1. platinum monosulfide in P42/m: r²SCAN lattice parameter along the a axis 6.450 Å, lattice parameter c 6.617 Å
2. BaCu3O4 (barium copper oxide) in Cmmm: r²SCAN lattice parameter along the a axis 5.508 Å, unit-cell edge length b 10.97 Å, lattice parameter c 3.954 Å; vs lab value: a = 5.54, b = 10.97, c = 3.94 Å (diffraction, on the paper's own axes)
3. Bi2AgO3F in P21/m, Mg-on-Ag substitution (Mg_Ag), 1 in 4: r²SCAN lattice parameter along the a axis 7.606 Å, unit-cell edge length b 3.607 Å, lattice parameter c 8.541 Å, average distance from the dopant site to its 2 nearest neighbors 1.979 Å, relative change in volume per atom -0.943 %
4. HfNiAuAl in P-3m1: r²SCAN lattice parameter along the a axis 4.241 Å, lattice parameter c 8.338 Å, density ρ 11.79 g cm⁻³, mean distance to the closest neighbouring atom 2.547 Å, shortest interatomic contact 2.520 Å